Simulation summary

Compound  Space group  System  Theory  Remark  Result  measured
HfTaTi2O8  No. 35  -  hybrid DFT (HSE06)  -  largest spin moment on one atom 0.588 μB  -
(10-10)-oriented magnesium telluride surface  No. 181  10.3-Å-thick slab  DFT (r2SCAN)  -  electron affinity 3.50 eV  -
TiCrO4  No. 65  Mn_Cr, 1 out of 4  DFT (PBE)  -  density of states within about 0.4 eV of the Fermi level 0.258 states/eV per atom; spin polarisation near the Fermi level 99.30 %; net spin moment of the cell 8.999 μB; largest spin moment on one atom 2.729 μB  -
(10-10)-oriented SrCa2F6 surface  No. 164  6.8-Å-thick slab  PW91  -  theoretical band gap 6.38 eV  -
ordered MoS0.5Te1.5  No. 156  neutral S_i, 24-site supercell  rev-vdW-DF2  doubtful  net spin moment of the cell 0.124 μB; largest spin moment on one atom 0.032 μB  -
Ga12Te9SeS2  No. 157  -  PBE+D3(BJ)  doubtful  mean electron effective mass 0.15 m_e  -
(110)-oriented Ni3Zn2Ga surface  No. 123  7.9-Å-thick slab  DFT (PBE)  -  theoretical band gap 0.00 eV  -
HfSSe  No. 186  nanosheet, 3L  PBE+D3(BJ)  doubtful  ionization energy 6.01 eV  -
(110)-oriented BeOs2Si surface  No. 225  4.1-Å-thick slab  MACE-MPA-0 (machine-learned potential)  -  surface energy 2.35 J/m2  -
SnGeSi4O12  No. 5  -  rigid-ion Morse (force field)  -  shear modulus (Hill average) 23.53 GPa; Young's modulus (Hill average) 55.95 GPa; highest zone-centre vibration of the computed cell 1039 cm⁻¹; energy of mixing from SnSi2O6 and GeSi2O6 in the C2 structure 6.655 meV/atom; Poisson's ratio (Hill average) 0.189; longitudinal speed of sound in a polycrystal 4.376 km/s  -
CoCl2  P-3m1  -  DFT-LDA  -  theoretical band gap 0.00 eV  CoCl2 (R-3m): optical gap = 3.35 eV (single crystal, charge-transfer absorption edge)
(001)-oriented tungsten monocarbide surface  No. 63  8.9-Å-thick slab  DFT (r2SCAN)  doubtful: it includes the strain energy of another functional's geometry  surface energy 3.32 J/m2  WC (P-6m2): mean surface energy = 2.8 J/m²
Sc2Sb2Se3Te3  Pm  -  DFT (PBE)  -  density 5.077 g/cm³; mean distance to the nearest neighbour 2.797 Å; lattice constant a 7.142 Å; lattice constant b 4.071 Å; lattice constant c 11.01 Å; β of the conventional cell 103.1 °  -
Ta2W2Se7Te  No. 1  I_Se (site 6 of 7), 1 out of 14  r2SCAN+D3(BJ)  -  substitution energy 0.29 eV  -
InAlAsSb  No. 160  -  SCAN  doubtful: it includes the strain energy of another functional's geometry  formation energy -0.29 eV/atom  -
(311)-oriented AuGe2 surface  No. 225  7.5-Å-thick slab  PET-MAD-S 1.6 (machine-learned potential)  -  surface energy 0.70 J/m2  -